Task: estimate the hybrid DFT (HSE06) result for Cs2HgTe4 (space group I-42d, No. 122).
Answer: computed direct band gap 1.63 eV

Task: estimate the DFT (r2SCAN) result for Ni3GeP2 (space group Cc, No. 9) (NM calculation).
Answer: V/N 12.7 Å^3/atom

Q: What does r2SCAN+U give for MnGe(BO3)2 (space group R-3, No. 148)?
A: The maximum magnetic moment on an individual atom is 4.33 Bohr magnetons, the saturation magnetic polarisation J_s is 0.00 T and the ferromagnetic stabilization energy relative to the lowest competing magnetic order is -1 meV per magnetic atom.

Q: What does DFT (PBE) give for ZrTa2S6 (space group P-31m, No. 162)?
A: The net spin moment is 0.00 Bohr magnetons per atom.

Task: estimate the PBE+U result for Ba2CoSbO6 (space group C2/c, No. 15).
Answer: maximum magnetic moment on an individual atom 2.83 Bohr magnetons, saturation magnetic polarisation J_s 0.00 T and ferromagnetic stabilization energy relative to the lowest competing magnetic order -73 meV per magnetic atom

Q: What does G0W0 from r2SCAN give for trisodium hexafluoroaluminate (Na3AlF6) (space group Fm-3m, No. 225)?
A: The G0W0-corrected r2SCAN minimum direct band gap is 11.49 eV and the difference between the direct and fundamental band gaps (G0W0 from r2SCAN) is 0.00 eV.

Q: What does r2SCAN+rVV10 give for Pb2PaO4I (space group P4/mmm)?
A: The computed electronic band gap is 2.13 eV.

Task: estimate the hybrid DFT (HSE06) result for lead metastannate (PbSnO3) (space group R3c, No. 161).
Answer: computed direct band gap 3.60 eV
Experimentally, PbSnO3 (Fd-3m) has a band gap of 2.8 eV (powder, UV-vis diffuse reflectance).

Q: What does DD-r2SCANH with spin-orbit coupling give for Ba2Mg(BO3)2 (space group R-3m)?
A: The computed electronic band gap is 8.38 eV.

Task: estimate the r2SCAN, on the structure from r2SCAN+D4, of the electrons alone result for gold monochloride (AuCl) (space group Cmcm, No. 63).
Answer: refractive index n (r2SCAN) 2.156 and Δn (r2SCAN) 0.426

Task: estimate the r2SCAN+rVV10 result for sodium hexachlorotantalate (NaTaCl6) (space group P312, No. 149).
Answer: formation energy from the elements -1.77 eV per atom
As measured, NaTaCl6 (phase not stated) has a formation enthalpy of -1288.6 kJ/mol, or -1.6694 eV/atom (single crystal, 298 K).

Q: What does DFT (r2SCAN) give for CdFe2S4 (space group P-42_1m, No. 113)?
A: The V/N is 22.5 Å^3/atom.

Q: What does DFT (r2SCAN) give for KLaTi2O6 (space group R3, No. 146)?
A: The formation energy from the elements is -3.31 eV per atom.

Q: What does DFT (r2SCAN) give for Ni3InAlSe2 (space group R-3m, No. 166)?
A: The V/N is 16.2 Å^3/atom.

Q: What does DFT (r2SCAN) give for NbCo2Al5 (space group I4/mmm)?
A: The formation energy from the elements is -0.49 eV per atom.

Task: estimate the DFT (r2SCAN) result for NpNiGa5 (space group P4/mmm, No. 123).
Answer: formation energy from the elements -0.44 eV per atom

Q: What does DFT (r2SCAN) give for BaSrV2O6 (space group P4/mmm)?
A: The net spin moment is 0.20 Bohr magnetons per atom.

Q: What does r2SCAN+rVV10 give for Cm2Ti2O5S2 (space group I4/mmm)?
A: The volumetric mass density is 7.26 g/cc, the signed distance to the hull of all other phases (positive above) is -30 meV/atom and the E_coh per atom is 6.65 eV per atom.

Q: What does r2SCAN+D4 give for SiICl2 (space group C2/m, No. 12)?
A: The V/N is 35.6 Å^3/atom.

Q: What does TASK give for LiTi2N3 (space group C2/m, No. 12)?
A: The computed E_g^dir − E_g (TASK) is 0.73 eV.

Task: estimate the DFT (r2SCAN) result for U2MnSi3 (space group Pmm2, No. 25).
Answer: volumetric mass density 9.05 g/cc, E_coh per atom 5.09 eV per atom and Fermi-level density of states 0.87 per eV per atom

Task: estimate the r2SCAN+U result for Mg3Ni2F12 (space group R3).
Answer: formation energy from the elements -2.88 eV per atom

Q: What does DFT (r2SCAN) give for CoPd (space group R-3m, No. 166)?
A: The net spin moment is 1.12 Bohr magnetons per atom.
In experiments on CoPd (phase not stated), the saturation moment per atom is 1.16 μB.

Q: What does DFT (r2SCAN) give for BaSrNbMoO6 (space group F-43m, No. 216)?
A: The formation energy from the elements is -2.91 eV per atom.